Compound	Space group	Functional	Energy of formation [eV per atom]	observed
FrPtTeO6	P312	DFT (r2SCAN)	-1.01	-
Fe4RuIr3	I4/mmm	DFT (r2SCAN)	-0.16	-
Li3Pu2TiS6	C2/m	DFT (r2SCAN)	-1.79	-
tetragonal Mn2Sb	P4/nmm	DFT (r2SCAN)	-0.17	formation enthalpy -7.8 kcal/mol (298 K)
Sc2Pd7Au3	Fmmm	DFT (r2SCAN)	-0.59	-
BaCu(TeO3)2	C2/c	DFT (r2SCAN)	-1.52	-
BaZn2SnCl8	P-3	r2SCAN+rVV10	-1.71	-
La8P3Te3S	R-3m	r2SCAN+rVV10	-1.80	-
TlGa2I3	I4/mmm	r2SCAN+rVV10	-0.40	-
Cs2EuTa6Cl18	R-3	r2SCAN+rVV10	-1.87	-
MgPd3Au12	P4/mmm	DFT (r2SCAN)	-0.17	-
ScMg2Zr2	I4/mmm	DFT (r2SCAN)	0.01	-
RbH3As4O12	P1	DFT (r2SCAN)	-1.33	-
SrAuIn2	P21/m	DFT (r2SCAN)	-0.56	-
Y8PtAu2	C2/m	DFT (r2SCAN)	-0.60	-
Ba3CoRu2O9	P-3m1	r2SCAN+U	-2.17	-
Ag2UO2(SeO3)2	P21/c	DFT (r2SCAN)	-1.45	-
ZrPd2Si2	I4/mmm	DFT (r2SCAN)	-0.81	-
Ba2Cu3ScO6	P4/mmm	r2SCAN+U	-2.12	-
Cs2LiSbCl6	Fm-3m	r2SCAN+rVV10	-1.86	-
Eu3Ir2H12	P-3m1	DFT (r2SCAN)	-0.66	-
Co2FeAl	P4/mmm	DFT (r2SCAN)	-0.36	Co2FeAl (alloy, Pm-3m): formation enthalpy -90 kJ/mol (298 K, high-temperature direct synthesis calorimetry)
RbH3P2O6	P-1	DFT (r2SCAN)	-1.80	-
AgPSe4	C2/c	r2SCAN+rVV10	0.00	-
Ta4Nb2Mo	P-1	DFT (r2SCAN)	-0.04	-
GaNb2Te4	C2/m	r2SCAN+rVV10	-0.44	-
Li4CrO4	Cmcm	r2SCAN+U	-2.16	-
K3Sc2NpS6	C2/m	DFT (r2SCAN)	-2.00	-
CaCuP2O7	P-1	r2SCAN+U	-2.50	-
La2Pd2GeBi	P-6m2	DFT (r2SCAN)	-0.98	-
LaIrAl	Pnma	DFT (r2SCAN)	-0.87	-
U2ZrS5	Pnma	DFT (r2SCAN)	-1.91	-